Computed values

LDA predicts that germanium(II) sulfide (112̄0) (R3m) (5.6 Å thick) has an ionization potential (IP) of 4.9 eV. Experiment gives GeS (orthorhombic layered, Pnma) an ionisation energy of 5.74 eV (XPS).
r2SCAN+SOC predicts that Ta₄Mo (I4/mmm) has a calculated band gap of 0.0 eV.
r²SCAN gives In₂AlSb₃ (010) (Imm2) (6.8 Å thick) an electron affinity χ of 4.4 eV.
GGA-PBEsol gives Nb substituting for Mg (site 2 of 2) in Mg2SiO4 (P-3m1) (1 in 12) a net spin magnetisation per cell of 3 Bohr magnetons and a largest on-site spin moment of 1.595 Bohr magnetons.
GGA-PBEsol predicts that TaNbCN (P3m1) has a D(E) averaged from about 0.2 eV below to about 0.2 eV above E_F of 0.502 states/eV per atom, an avg. Fermi velocity v_F of 3.865 10⁵ m/s, a G_VRH of 194.6 GPa, a Hill Young's modulus E_H of 485.9 GPa, a single-crystal elastic constant C11 of 573.9 GPa and a single-crystal elastic constant C12 of 208.9 GPa.
HSE06+D3(BJ) gives substitutional Bi on the Zr site (site 2 of 3) in Zr₃S₂Te₄ (P3m1) (site fraction 1/12) a substitutional energy of 3.8 eV.
HSEsol predicts that the (010) surface of Ca3Ga4Al2 (C2/m) (4.4 Å film) has a calculated band gap of 0.0 eV.
LDA predicts that a neutral Al vacancy defect (site 3 of 3) in ScAl₂N₃ (P6̄m2) (pure-element reservoirs, 48-atom supercell) (remark: doubtful) has a ΔE_f of 8.0 eV.
GGA-PBEsol predicts that a neutral O vacancy (site 1 of 6) in MgZnSn3O8 (Cm) (26-atom cell, from the pure elements) has a ΔE_f of 3.9 eV.
GGA-PBEsol gives substitutional Bi on the S site (site 2 of 6) in Mg₃Cd₄S₆Se (Cm) (site fraction 1/12) (remark: doubtful: it relaxed to a cell whose proportions differ from the given one's by over 8%) a substitutional energy of 3.9 eV.
DD-RSH-CAM predicts that a neutral Cl vacancy defect (site 1 of 2) in Mn₂Cl₂BrI (Cm) (periodic cell with 24 atoms) has a net spin magnetisation per cell of 1 Bohr magnetons and a largest on-site spin moment of 4.722 Bohr magnetons.
r²SCAN predicts that Ba₃TaSn₂O₉ (P2/m) has an a-axis lattice constant of 5.937 angstrom, a lattice constant b of 4.146 angstrom and a unit-cell parameter c of 9.413 angstrom.
r²SCAN predicts that Na₄NiPdCr₂F₁₄ (C2/m) (remark: doubtful: it includes the strain energy of another functional's geometry) has a ΔH_mix relative to Na₂NiCrF₇ (Imma) and Na₂PdCrF₇ (Imma) of -106.9 meV per atom.
GGA-PBEsol predicts that SrCuBiS₃ (001) (P2₁/m) (8.4 Å thick) has an electron affinity χ of 3.2 eV.
GGA-PBEsol predicts that Nb substituting for Sc (next to 4 In and 8 Sc) in Sc6InGa (P4/mmm) (1 in 24) has a D(E) averaged from about 0.4 eV below to about 0.4 eV above E_F of 1.294 states/eV per atom.
HSE03 predicts that the (11-20) surface of LaAuSn (P63mc) (4.8 Å film) has a calculated direct gap E_g,dir of 0.212 eV.
PET-OMat-S (machine-learned potential) gives substitutional Pb on the In site (site 1 of 2) in YScInN₃ (C2) (site fraction 1/6) a substitutional energy of 1.9 eV.
v2-sregTM predicts that γ-titanium monoaluminide (P4/mmm) has a D(E) averaged from about 0.4 eV below to about 0.4 eV above E_F of 0.867 states/eV per atom.
GGA-PBEsol predicts that NiBi₃ (010) (Pnma) (10.2 Å thick) has a mean nearest-neighbour distance of 2.594 angstrom, a slab thickness d between the centres of the outermost atoms of 8.400 angstrom and a smallest interatomic separation of 2.517 angstrom.
GGA-PBEsol gives substitutional Al on the Ge site in La₂GeMoO₈ (I4̄) (site fraction 1/5) a substitutional energy of -0.5 eV.
GGA-PBEsol predicts that Tl₂ZnF₄ (100) (I4/mmm) (8.2 Å thick) has an electron affinity χ of 2.5 eV.
r2SCAN+rVV10 predicts that substitutional Bi on the Ir site in LaIrSiN (P4/nmm) (site fraction 1/8) has a D(E) averaged from about 0.4 eV below to about 0.4 eV above E_F of 0.331 states/eV per atom.
r²SCAN gives NbAuAl₂ (P4/mmm) an a-axis lattice constant of 4.140 angstrom and a unit-cell parameter c of 3.757 angstrom.
r²SCAN gives a neutral Ti-on-Pd antisite in TiCoPdGa (I4̄m2) (periodic cell with 32 atoms) a D(E) averaged from about 0.4 eV below to about 0.4 eV above E_F of 0.532 states/eV per atom.
HSE gives In₃AlP₄ (112̄0) (R3̄m) (7.6 Å thick) a D(E) averaged from about 0.2 eV below to about 0.2 eV above E_F of 0.327 states/eV per atom.
HISS predicts that the (100) surface of CoPt2 (I4/mmm) (5.4 Å film) has a work function φ of 5.3 eV.
HSE gives Sc₅Ga₂Si (Fmmm) a D(E) averaged from about 0.4 eV below to about 0.4 eV above E_F of 0.697 states/eV per atom.
HSE predicts that substitutional Ni on the Pt site (site 3 of 4) in HfPt₉Zn₂ (P4/mmm) (site fraction 1/18) has a D(E) averaged from about 0.4 eV below to about 0.4 eV above E_F of 0.540 states/eV per atom.
SCAN+rVV10 predicts that SiSn (001) (I2₁3) (14.3 Å film with H-terminated surfaces) has a work function φ of 4.4 eV.
PET-OMat-S (machine-learned potential) predicts that CsAgRuCl₆ (P312) has a volume of 34 A^3/atom.
GGA-PBEsol gives Co2Ag3Cu (P3m1) an E_f of 0.3 eV atom⁻¹.
r²SCAN gives CaPd2Ag4 (I4/mmm) an a-axis lattice constant of 6.917 angstrom and a unit-cell parameter c of 5.413 angstrom.